DFT results

Task: estimate the rVV10 result for TiHf3S5Se3 (space group P3m1, no. 156).
Answer: K_0 37 GPa

Task: estimate the DFT-HSE06 result for hafnium niobium phosphide (HfNbP2) (space group R3m, no. 160).
Answer: mean atomic volume 17 Å³ per atom

Q: What does DFT-PBEsol give for intermetallic LaNiCuGa (space group R3m, no. 160)?
A: The enthalpy of formation is -0.4 eV per atom.

Q: What does r²SCAN+D3(BJ)-ATM give for Mg2ZrS2O2 (space group Cm, no. 8)?
A: The orientationally averaged effective hole mass (harmonic average) is 0.711 m_0.

Q: What does sX-LDA give for ordered CdI1.5Cl1.5 (space group C2, no. 5) (+3% (001) biaxial strain)?
A: The theoretical electronic band gap is 3.0 eV.

Q: What does r²SCAN+rVV10 give for thallium sodium rhodium fluoride (Tl2NaRhF6) (space group Fm-3m, no. 225)?
A: The mean atomic volume is 15 Å³ per atom.
In experiments on it, the volume is 15.49 Å³/atom (diffraction).

Q: What does DFT-HSE06 give for TaNbSi3C5 (space group P3m1, no. 156)?
A: The K_0 is 215 GPa.

Task: estimate the MS0 result for TiCu2Al (space group Fm-3m).
Answer: mean atomic volume 13 Å³ per atom
In the lab, it shows a volume of 13.66 Å³/atom (diffraction).

Q: What does DFT-PBEsol give for hafnium zirconium carbide (Hf2Zr2C) (space group P-3m1, no. 164)?
A: The K_0 is 122 GPa.

Q: What does DFT-PBEsol give for RuAl (space group Pmmn)?
A: The mean atomic volume is 14 Å³ per atom.
Measurements on RuAl (Pm-3m) find a volume of 13.39 Å³/atom (diffraction).

Task: estimate the DD-RSH-CAM result for MgLa2HfO6 (space group C2/m).
Answer: theoretical electronic band gap 6.9 eV

Q: What does r²SCAN+SOC give for Zn2Ga2Sn2BiSb5 (space group C2, no. 5)?
A: The mean atomic volume is 31 Å³ per atom.